Simulation summary

Task: estimate the vdW-DF-cx result for Pr₂Te₄O₁₁ in C2/c, No. 15.
Answer: mean atomic volume 15.2 Å³/atom
Experiment gives it a volume of 14.89 Å³/atom (diffraction).

Q: What does B3LYP give for alpha-K₂Hg₃Sn₂S₈?
A: The mean atomic volume is 31.4 Å³/atom.
Experiment gives it a volume of 27.20 Å³/atom (293 K, diffraction).

Task: estimate the rev-vdW-DF2 result for Ba₄Ru₃O₁₀ in Cmce, No. 64.
Answer: mean atomic volume 14.7 Å³/atom

Task: estimate the optB88-vdW result for tetragonal CsAuCl₃ perovskite in I4/mmm, No. 139.
Answer: mean atomic volume 29.9 Å³/atom
When it is measured, the volume is 30.49 Å³/atom (diffraction).

Q: What does PBE0 give for LiZnPO4 in Cc?
A: The mean atomic volume is 12.1 Å³/atom.
Measurements on LiZnPO4 (Cc) find a volume of 12.02 Å³/atom (diffraction).

Q: What does MS2 give for FeSi-type ReSi?
A: The mean atomic volume is 13.4 Å³/atom.
Measurements on ReSi (P213) find a volume of 13.61 Å³/atom (diffraction).

Task: estimate the B3LYP result for K₂Ca(CO₃)₂ in R3̄m, No. 166.
Answer: mean atomic volume 14.3 Å³/atom
Measurements on it find a volume of 13.83 Å³/atom (diffraction).

Task: estimate the BLYP result for AlB2-type MnB₂ in P6/mmm, No. 191.
Answer: mean atomic volume 8.0 Å³/atom
Experiment gives MnB2 (P6/mmm) a volume of 7.93 Å³/atom (diffraction).

Q: What does MS2 give for MAX-phase V₂GeC?
A: The mean atomic volume is 11.6 Å³/atom.

Q: What does optB86b-vdW give for phenacite-type Zn₂GeO₄?
A: The mean atomic volume is 13.5 Å³/atom.
When it is measured, the volume is 13.41 Å³/atom (diffraction).

Task: estimate the PBE0 result for α-Dy₂S₃.
Answer: mean atomic volume 21.4 Å³/atom
In experiments on Dy2S3 (Pnma), the volume is 21.38 Å³/atom (diffraction).

Q: What does HSE06+D3 give for alpha-Ta₂C?
A: The mean atomic volume is 13.3 Å³/atom.
In experiments on it, the volume is 13.77 Å³/atom (293 K, diffraction).

Task: estimate the HSE06 result for ε-FeSi in P213.
Answer: mean atomic volume 11.4 Å³/atom

Task: estimate the vdW-DF2 result for GdPd in Cmcm, No. 63.
Answer: mean atomic volume 25.3 Å³/atom
In the lab, GdPd (Cmcm) shows a volume of 22.41 Å³/atom (diffraction).

Task: estimate the PBE0 result for 1T-TiS₂.
Answer: mean atomic volume 22.0 Å³/atom
Experimentally, it has a volume of 19.14 Å³/atom (diffraction).

Q: What does AM05 give for CoP₃ in Im3̄, No. 204?
A: The mean atomic volume is 13.9 Å³/atom.
When it is measured, the volume is 14.33 Å³/atom (diffraction).

Task: estimate the vdW-DF2 result for MgO in Fm-3m.
Answer: mean atomic volume 9.8 Å³/atom
In the lab, it shows a volume of 9.33 Å³/atom (diffraction).

Q: What does PBE give for scheelite-type ZrGeO₄?
A: The mean atomic volume is 10.8 Å³/atom.
When ZrGeO4 (I41/a) is measured, the volume is 10.41 Å³/atom (diffraction).

Q: What does r²SCANh give for Hg₃Se₂Br₂ in C2/m, No. 12?
A: The mean atomic volume is 30.2 Å³/atom.
Experiment gives it a volume of 28.79 Å³/atom (diffraction).

Task: estimate the r²SCANh result for Zn₂Mo₃O₈ in P6₃mc, No. 186.
Answer: mean atomic volume 10.9 Å³/atom
As measured, it has a volume of 11.00 Å³/atom (18 K, diffraction).

Task: estimate the PBE0 result for Co2VGa in Fm-3m.
Answer: mean atomic volume 12.0 Å³/atom
In experiments on it, the volume is 12.08 Å³/atom (diffraction).

Task: estimate the MS2 result for B27 TiSi.
Answer: mean atomic volume 14.7 Å³/atom

Task: estimate the BEEF-vdW result for Cs₂HfF₆ in P3̄m1, No. 164.
Answer: mean atomic volume 21.9 Å³/atom
Measurements on Cs2HfF6 (P-3m1) find a volume of 19.65 Å³/atom (diffraction).

Task: estimate the PBE+U result for HoMnO₃ in P6₃cm, No. 185.
Answer: mean atomic volume 12.8 Å³/atom
Measurements on HoMnO3 (P63cm) find a volume of 12.43 Å³/atom (diffraction).